AlCr₄Fe₂Ga (Pmmn), (010)-plane biaxial strain: -1% by PET-OMAD-S (machine-learned potential) -> E_strained − E_unstrained 3.126 meV/atom, ⟨σ_∥⟩ (tension positive) -4.549 GPa
CoAl6Ge2 (P-62m), P-62m order with 42% unlike pairs by MACE-MPA-0 (machine-learned potential) -> formation energy per atom -0.03 eV per atom
EuNi₄Sb₂ (R3̄m) by HSE06 (remark: doubtful) -> cell volume per atom 17.9 Å3/atom
PtYb (Pm3̄m), (111)-plane biaxial strain: +2.4% by HSE06 -> cell volume per atom 21.9 Å3/atom; vs observed: unstrained PtYb (Pnma): volume = 20.63 Å³/atom (diffraction)
C₅FeO₅ (C2/c), (100)-plane biaxial strain: +2.4% by r2SCAN+D3(BJ) -> electron effective mass 4.13 m₀
Ag₃Al₅IrRu (Cm) by PBEsol -> density of states within about 0.2 eV of the Fermi energy 0.344 states/eV per atom
B2 CuPd (Pm3̄m) by mBEEF -> Fermi-surface average of v_F 3.084 10⁵ m/s
Ti3Ru4Sb (R-3m) by SevenNet-0 (machine-learned potential) -> B_0 206 GPa